Computed values

## W3MoS2Se6 in P3m1, #156, uniaxial [11-20] strain of +1.2%
PBE+D3(BJ) results
volume: 19.3 Å³/atom

## FePtNi6 in P4/mmm, #123
PET-OMat-S (machine-learned potential) results
volume: 11.6 Å³/atom

## W2MoSi6 in C222, #21, uniaxial [001] strain of -0.5%
PBE results
volume: 13.6 Å³/atom

## MgZnO2 in P3m1, #156
PBEsol results
volume: 11.9 Å³/atom

## gamma-gallium selenide in R3m, #160
LDA results
volume: 23.7 Å³/atom
experimental value: GaSe (P63/mmc): volume = 24.13 Å³/atom (diffraction)

## HfNbTi2O8 in P2, #3
MACE-MPA-0 (machine-learned potential) results
volume: 12.9 Å³/atom

## Ti3V3C2N4 in C2/m, #12, +2.4% isotropic strain within the (001) plane
PBE results
volume: 9.7 Å³/atom

## InSbSeTe2 in R3m, #160
LDA results
volume: 28.6 Å³/atom

## TiMoN in I-4m2, #119
PET-OMAD-S (machine-learned potential) results
volume: 11.7 Å³/atom

## In4PAsSb2 in P1, #1
PBE results
volume: 32.1 Å³/atom

## Sc3AlN4 in Pmmm
MACE-MPA-0 (machine-learned potential) results
volume: 10.8 Å³/atom

## CuIn in R-3m
PBE results
volume: 18.6 Å³/atom

## ZrSiS in P4/nmm, -1.2% biaxial strain in the (001) plane
PBEsol results
volume: 16.3 Å³/atom
experimental value: unstrained ZrSiS (P4/nmm): volume = 16.95 Å³/atom (diffraction)

## Al3Co in Imm2, #44
PBEsol results
volume: 13.6 Å³/atom

## GaAlP2 in P-4m2
GFN1-xTB (tight binding) results
volume: 21.9 Å³/atom

## Ti3Al5 in Pmmm, #47
PBEsol results
volume: 15.6 Å³/atom

## Al4SbAs3 in P-43m, #215
PET-MAD-S 1.6 (machine-learned potential) results
volume: 24.5 Å³/atom

## tin tetrachloride (SnCl4) in P2/c, #13
PBE+D3(BJ) results
remark: doubtful
volume: 27.2 Å³/atom

## Zn2ScAl3O8 in R-3m, #166
WC results
volume: 10.1 Å³/atom

## NaLiSiH6 in F-43m, #216, uniaxial [111] strain of +1%
PET-OMAD-S (machine-learned potential) results
volume: 9.7 Å³/atom

## TaVCN in P31m, #157
PBEsol results
volume: 9.9 Å³/atom

## Fe2Co3Ag3 in P4mm, #99, uniaxial [100] strain of -1.2%
PBE results
volume: 13.9 Å³/atom

## fcc cobalt
PBEsol results
volume: 10.5 Å³/atom
experimental value: volume = 11.17 Å³/atom (diffraction)

## BaSrZr2O6 in Cmcm, #63
rigid-ion Morse (force field) results
volume: 14.5 Å³/atom

## Ag2Ni3SbO8 in R-3m, #166, pressure: 12 GPa
PET-OMat-S (machine-learned potential) results
volume: 11.2 Å³/atom

## Mg4SnSiO8 in P3m1, #156, uniaxial [0001] strain of +1.5%
LDA results
volume: 11.1 Å³/atom

## Bi2RuTiO6 in R-3
PBEsol results
volume: 11.8 Å³/atom

## tantalum monoboride (TaB) in Fm-3m, #225
r2SCAN results
volume: 12.0 Å³/atom
experimental value: TaB (Cmcm): volume = 11.21 Å³/atom (diffraction)

## magnesium germanium nitride (MgGeN2) in P3m1, #156
PW91 results
volume: 12.6 Å³/atom

## SrAl2B2Se7 in R32
PBEsol results
volume: 30.6 Å³/atom

## VZn2Ge in P4/mmm, #123
SevenNet-l3i5 (machine-learned potential) results
remark: doubtful: it relaxed to a cell whose proportions differ from the given one's by over 8%
volume: 14.6 Å³/atom

## monoclinic hafnium oxide, -0.5% isotropic strain within the (100) plane
MACE-MPA-0 (machine-learned potential) results
volume: 11.7 Å³/atom
experimental value: unstrained HfO2 (P21/c): volume = 11.53 Å³/atom (diffraction)